Computed values

1. Ba2MnSeO6 [P4/mmm]: PBEsol (remark: not the ground state) V/N 12.5 A^3/atom
2. Sn$_{3}$Ge$_{12}$Pb [P3m1, No. 156]: PBEsol V/N 26.0 A^3/atom
3. Cs$_{4}$Au$_{2}$PBi [Amm2, No. 38]: MACE-MPA-0 (machine-learned potential) V/N 42.2 A^3/atom
4. Ag$_{2}$GeS$_{3}$ [Cmc2$_{1}$, No. 36]: PET-MAD-S 1.6 (machine-learned potential) V/N 22.3 A^3/atom [expt.: volume 22.06 Å³/atom (diffraction)]
5. cubic perovskite barium titanate: PBEsol V/N 12.5 A^3/atom [expt.: volume 13.14 Å³/atom (298 K, diffraction)]
6. Zr4TaN4 [I4/m], +3% biaxial strain in the (001) plane: PBEsol V/N 13.3 A^3/atom
7. Mg$_{2}$Ni$_{2}$Si$_{3}$ [C2/m, No. 12], pressurized to 4 GPa: r²SCAN V/N 13.4 A^3/atom
8. Y$_{7}$Ir$_{2}$Te$_{2}$ [Imm2, No. 44]: PET-OMAD-S (machine-learned potential) V/N 25.9 A^3/atom
9. Ti3Co2Cu [P4/mmm]: HSEsol V/N 12.9 A^3/atom
10. Sr$_{2}$MgRhO$_{6}$ [R$\bar{3}$, No. 148]: SevenNet-l3i5 (machine-learned potential) V/N 12.6 A^3/atom
11. MnRh5Ga6 [Immm]: PBEsol V/N 13.2 A^3/atom
12. Ba3V2O8 [R-3m], +1% uniaxial strain along [1-100]: LAK V/N 16.4 A^3/atom [expt.: unstrained Ba3V2O8 (R-3m): volume 15.70 Å³/atom (diffraction)]